{"formula": "tetragonal TiMnRh₂ intermetallic", "sg": "P4/mmm, #123", "xc": "DFT-PBEsol", "remark": "not the ground state", "volume [Å³ per atom]": 13.8}
{"formula": "tetragonal ordered AlAs₀.₈Sb₀.₂", "sg": "I4̄, #82", "case": "+2.25% [001] uniaxial strain", "xc": "GFN1-xTB (tight binding)", "volume [Å³ per atom]": 22.5}
{"formula": "Mo3ReSe4Te4", "sg": "Pm", "case": "+1% uniaxial strain along [010]", "xc": "r2SCAN+rVV10", "volume [Å³ per atom]": 23.1}
{"formula": "orthorhombic C₃H₃IO₂", "sg": "Cmce, #64", "case": "at p = 1.5 GPa", "xc": "r2SCAN+rVV10", "volume [Å³ per atom]": 11.9, "experiment": "C3H3IO2 (Cmce) at ambient pressure: volume = 13.97 Å³/atom (213 K, diffraction)"}
{"formula": "monoclinic AuPS₂", "sg": "Pm, #6", "xc": "r2SCAN+D3(BJ)", "volume [Å³ per atom]": 21.8}
{"formula": "pyrite-type zinc peroxide", "case": "+1% [110] uniaxial strain", "xc": "PET-OMat-S+D3(BJ) (machine-learned potential)", "volume [Å³ per atom]": 10.0}
{"formula": "CaIrO3-type magnesium metasilicate", "case": "+1.2% [100] uniaxial strain", "xc": "r2SCAN+D3(BJ)", "volume [Å³ per atom]": 8.1, "experiment": "unstrained MgSiO3 (Pbca): volume = 10.41 Å³/atom (diffraction)"}
{"formula": "Na2MnSnSe4", "sg": "I-4", "xc": "DFT-PBEsol", "volume [Å³ per atom]": 28.1}
{"formula": "monoclinic tantalum titanium platinum selenide (TaTiPtSe₆)", "sg": "Cm, #8", "case": "at p = 1 GPa", "xc": "rev-vdW-DF2", "remark": "doubtful: this method may have relaxed the cell to another structure than the given one", "volume [Å³ per atom]": 21.4}
{"formula": "tetragonal ordered VMn₂Ge₀.₅Si₀.₅", "sg": "P4/mmm, #123", "case": "P4/mmm site ordering, fraction of unlike pairs = 100%", "xc": "MACE-MPA-0 (machine-learned potential)", "volume [Å³ per atom]": 11.8}
{"formula": "ZnN6", "sg": "C2", "xc": "DFT (r2SCAN)", "volume [Å³ per atom]": 13.9}
{"formula": "InAl3P2As2", "sg": "Cmm2", "xc": "hybrid DFT (HSE06)", "volume [Å³ per atom]": 22.8}